Calculated properties

FeOCl, sheet | WC (remark: not the ground state) | work function φ: 6.40 eV
ZnAl2P2I2 (space group R3m), at 4 GPa | r²SCAN+rVV10 | electronic density of states near the Fermi level (within about 0.4 eV): 0.341 states/eV per atom
W6Mo4Ni5 (space group P42/mnm) | PBE | lattice parameter a: 9.282 Å | unit-cell parameter c: 4.944 Å
HZO (space group P-4m2) | LAK | formation enthalpy: -3.85 eV per atom
MgCd2HgS4 (space group P1), P1 order with 67% unlike pairs | MACE-MPA-0 (machine-learned potential) | transverse elastic wave velocity in the polycrystal: 1.778 km/s | Debye temperature from elastic constants: 202.1 K
delta-tungsten mononitride (space group P-6m2), uniaxial strain ε = +0.75% along [11-20] | MACE-MPA-0 (machine-learned potential) (remark: without LO-TO splitting) | highest Γ-point phonon frequency: 574 cm⁻¹
WMoSSe3 (space group P3m1) | r²SCAN+rVV10 | average electron effective mass: 0.55 m_0
Hg3Zn5Se8 (space group Pm) | PET-MAD-S 1.6 (machine-learned potential) | mean atomic volume: 25.2 Å3/atom
Mg3ZnO4 (space group Pm-3m), +2.25% [001]/[110] shear strain | revPBE+U+D4 | average electron effective mass: 0.28 m_0
Ti3Se2O4 (space group C2), under biaxial strain of +1.5% in the (001) plane | PBE | longest Se bond length in the first coordination shell: 2.429 Å | out-of-plane strain normal to (001): -1.599 %
Na4MgFe3F12 (space group Im-3m) | PBE+U | magnetic moment per atom: 0.60 Bohr magnetons per atom
rutile-type silica | r²SCAN+D4 (remark: doubtful: it includes the strain energy of another functional's geometry) | total energy with respect to the C2221 structure: 88.57 meV/atom
Mo2Se2STe, sheet | PBEsol | calculated direct band gap: 1.413 eV
MgSc2GeO6 (space group P21/c) | PBEsol | calculated band gap: 4.41 eV
TaNb2WC2 (space group P3m1), -2% biaxial strain in the (0001) plane | vdW-DF | electronic density of states near the Fermi level (within about 0.4 eV): 0.395 states/eV per atom
WMo2N3 (space group P63/mmc), -1.6% biaxial strain in the (0001) plane | r2SCAN | electronic density of states near the Fermi level (within about 0.4 eV): 0.444 states/eV per atom
sodium ferrite (space group C2/m), under biaxial strain of -1.5% in the (001) plane | LAK | magnetic moment per atom: 0.00 Bohr magnetons per atom; vs measured: unstrained NaFeO2 (R-3m): saturation moment per atom 1.25 μB (in a saturating field, pulsed-field magnetization to 25 T)
Na2PtO2 (space group Immm) | LDA (remark: doubtful) | directionally averaged hole effective mass (harmonic mean): 2.327 m_0
zinc telluride (space group P6422) | PBE+D3(BJ) (remark: without LO-TO splitting) | highest Γ-point phonon frequency: 202 cm⁻¹; vs measured: ZnTe (zinc blende, F-43m): highest zone-centre phonon 177 cm⁻¹ (single crystal, 300 K, off-resonance Raman)
AuAg9In2 (space group Cmmm), under an applied pressure of 6 GPa | r2SCAN | mean atomic volume: 17.1 Å3/atom
GeSi7C7Sn (space group P3m1), uniaxial strain ε = +0.5% along [0001] | PBEsol | lattice parameter a: 3.183 Å | unit-cell parameter c: 21.88 Å | D_calc: 4.082 g/cm^3 | ⟨dNN⟩: 1.934 Å | minimum first-shell distance around C: 1.842 Å | longest C bond length in the first coordination shell: 2.062 Å
KNiV3O9 (space group R3) | PBE+U | magnetic moment per atom: 0.14 Bohr magnetons per atom
RuCo2Ni2Si10 (space group R-3m) | PBE | mean atomic volume: 13.4 Å3/atom
cubic indium arsenide (space group F-43m) | PBE | mean atomic volume: 29.9 Å3/atom; vs measured: volume 27.79 Å³/atom (diffraction)